Calculated properties

formula & symmetry & system & theory & remark & result & experiment \\
\hline
rock-salt tin antimonide & Fm-3m & - & DFT (PBEsol) & - & formation energy 0.0 eV/atom & - \\
CrZrN2 & P4/mmm & - & MS2 & - & DOS within ~0.2 eV of E$_{F}$ 0.316 states/eV per atom; average v$_{F}$ 6.220 10⁵ m/s; spin polarization near E$_{F}$ -0.90 %; maximum local spin moment 2.457 Bohr magnetons & - \\
AlInO$_{3}$ & P6$_{3}$/mmc & on the lattice of InGaO3 & DFT (PBE) & - & minimum optical phonon frequency ω$_{min}$ at the Γ point (imaginary modes negative) 85.51 cm⁻¹; mean clamped-ion dielectric constant 4.191; directionally averaged long-wavelength refractive index 2.047 & - \\
ScAgF$_{4}$ & R-3m & on the lattice of NaScF4 & r2SCAN meta-GGA & - & direction-averaged hole mass m$_{h}$ (harmonic mean) 3.180 m₀ & - \\
ZnGaAlO4 & Imma & -2.4% biaxial strain in the (001) plane & SevenNet-l3i5 (machine-learned potential) & - & E$_{strain}$ 8.631 meV per atom; mean in-plane stress σ$_{∥}$ (positive = tensile) -5.754 GPa & - \\
Na6VWO8 & P2 & - & DFT (PBEsol) & - & magnetic moment per atom 0.1 μB/atom & - \\
ordered Hg$_{0.5}$Cd$_{0.5}$S$_{0.5}$Te$_{0.5}$ & R3m & +1.5% biaxial strain in the (10-10) plane & Stillinger-Weber (force field) & - & E$_{strain}$ 3.391 meV per atom; mean in-plane stress σ$_{∥}$ (positive = tensile) 1.236 GPa & - \\
HgGaO2 & P4mm & - & optB86b-vdW+U & - & average volume per atom 15 Å³/atom & - \\
Bi$_{3}$SbTe$_{6}$ & - & freestanding sheet, -1.2% biaxial strain in its plane & DFT (PBEsol) & - & ionization potential 5.1 eV & - \\
VTiNb$_{2}$O$_{8}$ & Pmmm & +3% biaxial strain in the (001) plane, other dimensions held & DFT (PBEsol) & - & DOS within ~0.4 eV of E$_{F}$ 0.533 states/eV per atom; spin polarization near E$_{F}$ 50.10 %; maximum local spin moment 1.518 Bohr magnetons; E$_{strain}$ 31.70 meV per atom; mean in-plane stress σ$_{∥}$ (positive = tensile) 14.69 GPa & - \\
ordered Ta$_{0.2}$Nb$_{0.8}$P & P-6m2 & - & PET-OMat-S (machine-learned potential) & - & average volume per atom 16 Å³/atom & - \\
hcp Ru & P63/mmc & -1% biaxial strain in the (0001) plane & CHGNet 0.3.0 (machine-learned potential) & - & average volume per atom 14 Å³/atom & unstrained Ru (P63/mmc): volume 13.55 Å³/atom (diffraction) \\
CuLi$_{4}$F$_{5}$ & I4/mmm & - & SevenNet-l3i5 (machine-learned potential) & - & Hill shear modulus 19.21 GPa; E$_{Hill}$ 52.34 GPa; elastic stiffness constant C$_{11}$ 103.2 GPa; elastic stiffness constant C$_{12}$ 49.34 GPa; elastic stiffness constant C$_{13}$ 48.48 GPa; elastic stiffness constant C$_{33}$ 77.20 GPa & - \\
ordered Sn$_{0.25}$Ge$_{0.75}$Se$_{0.5}$Te$_{0.5}$ & C2/m & - & r2SCAN meta-GGA & doubtful: it includes the strain energy of another functional's geometry & formation energy -0.1 eV/atom & - \\
perovskite-type Rh$_{3}$LaB & - & at 4 GPa & r2SCAN meta-GGA & - & average volume per atom 15 Å³/atom & Rh3LaB (Pm-3m) at ambient pressure: volume 15.42 Å³/atom (diffraction) \\
B1 sodium bromide & - & - & DFT-LDA & - & direction-averaged hole mass m$_{h}$ (harmonic mean) 0.854 m₀; Hill shear modulus 14.20 GPa; E$_{Hill}$ 36.18 GPa; elastic stiffness constant C$_{11}$ 57.84 GPa; elastic stiffness constant C$_{12}$ 11.08 GPa & shear modulus 11.4 GPa, Young's modulus 28 GPa (cubic, polycrystal, 293 K), C11 48 GPa (4.2 K), C12 9.86 GPa (NaCl structure, single crystal, 4.2 K, adiabatic) \\
PtSb & Fm-3m & - & DFT (PBEsol) & - & compression modulus 142 GPa & - \\
CrTiC$_{2}$ & R-3m & +3% uniaxial strain along [11-20], other dimensions held & DFT (PBE) & doubtful & DOS within ~0.2 eV of E$_{F}$ 0.576 states/eV per atom; average v$_{F}$ 2.560 10⁵ m/s; E$_{strain}$ 12.94 meV per atom; uniaxial stress (+ tensile, − compressive) 14.48 GPa & - \\
LaLu2TiO6 & P3m1 & - & LDA+U & - & computed energy gap 0.0 eV & - \\
Al$_{2}$InP$_{3}$ & I-4m2 & on the lattice of InAl2As3 & DFT-LDA & - & compression modulus 50 GPa & - \\
Sn$_{3}$Ge$_{4}$Si$_{5}$ & P3m1 & - & PET-OMAD-S (machine-learned potential) & - & formation energy 0.1 eV/atom & - \\
RuNb & P4/mmm & at 6 GPa & DFT (PBEsol) & - & ΔV/V -2.192 % & - \\
calcium difluoride & Fm-3m & - & HSE06@PBE & - & computed lowest direct bandgap 9.795 eV & smallest direct gap 11.7 eV (fluorite, single crystal, Γ15-Γ1 interband transition, above exciton peak, reflection spectra) \\
SnTiS$_{2}$Se$_{2}$ & P3m1 & - & PBE+D3(BJ) & - & average volume per atom 22 Å³/atom & - \\
ordered Ge$_{0.125}$Si$_{0.875}$ & P-43m & - & DFT (PBE) & - & average volume per atom 21 Å³/atom & - \\
TiSi2O6 & C2 & - & rigid-ion Morse (force field) & - & average volume per atom 14 Å³/atom & - \\
AlIn$_{2}$AsSb$_{2}$ & P3m1 & - & r2SCAN+SOC & doubtful & DOS within ~0.2 eV of E$_{F}$ 0.024 states/eV per atom & - \\
Co3NiSi4 & P21 & +3% biaxial strain in the (100) plane & PET-OMat-S (machine-learned potential) & - & average volume per atom 11 Å³/atom & - \\
YbSi & Cmcm & +0.8% uniaxial strain along [100] & MACE-MPA-0 (machine-learned potential) & - & average volume per atom 23 Å³/atom & - \\
K₂PbSnI₆ & #123 & - & HSE06@PBE & - & computed energy gap 1.3 eV & - \\
MoTaO$_{4}$ & Cmmm & - & revTPSS & - & DOS within ~0.2 eV of E$_{F}$ 0.533 states/eV per atom & - \\
Ni$_{6}$PtFe & Pmm2 & - & DFT (PBE) & doubtful: it includes the strain energy of another functional's geometry & formation energy 0.0 eV/atom & - \\